Task: estimate the PET-OMat-S (machine-learned potential) result for orthorhombic Ti₅Cu intermetallic [Cmmm].
Answer: Voigt–Reuss–Hill shear modulus 22.46 GPa, modulus of elasticity (Hill average) 62.82 GPa, ν_VRH 0.399, longitudinal sound velocity v_l (polycrystalline) 5.078 km/s, transverse sound velocity v_t of the polycrystalline aggregate 2.086 km/s and elastic Debye temperature θ_D 277.6 K

Task: estimate the PET-OMAD-S (machine-learned potential) result for rhombohedral barium palladium antimonide (BaPd₂Sb) [R3̄m].
Answer: Voigt–Reuss–Hill shear modulus 26.70 GPa, modulus of elasticity (Hill average) 69.96 GPa, C11 136.2 GPa, C12 58.12 GPa, C13 26.18 GPa and C33 85.49 GPa

Q: What does DFT (PBEsol) give for Ba2TlNbO6 [Fm-3m]?
A: The Voigt–Reuss–Hill shear modulus is 62.60 GPa, the modulus of elasticity (Hill average) is 163.7 GPa, the C11 is 234.5 GPa, the C12 is 94.92 GPa and the C44 is 58.23 GPa.

Q: What does EAM (force field) give for tetragonal Ti₂MoPd intermetallic [P4/mmm]?
A: The Voigt–Reuss–Hill shear modulus is 56.43 GPa, the modulus of elasticity (Hill average) is 151.2 GPa, the C11 is 209.0 GPa, the C12 is 130.9 GPa, the C13 is 141.5 GPa and the C33 is 177.4 GPa.

Task: estimate the PET-OMat-S (machine-learned potential) result for tetragonal ZrTa₇ intermetallic [P4/mmm].
Answer: Voigt–Reuss–Hill shear modulus 27.71 GPa, modulus of elasticity (Hill average) 78.65 GPa, C11 203.9 GPa, C12 142.0 GPa, C13 144.4 GPa and C33 187.1 GPa

Measurements on InP (F-43m) find a shear modulus of 34.3 GPa (isotropic average of measured elastic constants) and a Poisson's ratio of 0.36. Measurements on InP (zincblende, F-43m) find a Young's modulus of 92 GPa (single crystal, 300 K, any direction within (111) plane, derived from measured elastic constants, ultrasound velocity).
Task: estimate the DFT (r2SCAN) result for rock salt indium phosphide [Fm3̄m].
Answer: Voigt–Reuss–Hill shear modulus 45.90 GPa, modulus of elasticity (Hill average) 116.5 GPa, C11 164.9 GPa, C12 43.76 GPa, highest phonon frequency at q = 0 for the cell used in the calculation 271.7 cm-1 and ν_VRH 0.269

Experimentally, ZnGa2O4 (Fd-3m) has a Young's modulus of 227 GPa (polycrystal).
Task: estimate the DFT (PBEsol) result for ZnGa2O4 [Imma].
Answer: Voigt–Reuss–Hill shear modulus 80.15 GPa, modulus of elasticity (Hill average) 211.4 GPa, ν_VRH 0.319, longitudinal sound velocity v_l (polycrystalline) 6.979 km/s, transverse sound velocity v_t of the polycrystalline aggregate 3.598 km/s and elastic Debye temperature θ_D 551.3 K

Task: estimate the PET-OMat-S (machine-learned potential) result for rhombohedral CsRb₂WO₃F₃ [R3].
Answer: Voigt–Reuss–Hill shear modulus 13.38 GPa, modulus of elasticity (Hill average) 34.90 GPa, C11 48.08 GPa, C12 22.31 GPa, C13 20.78 GPa and C33 44.02 GPa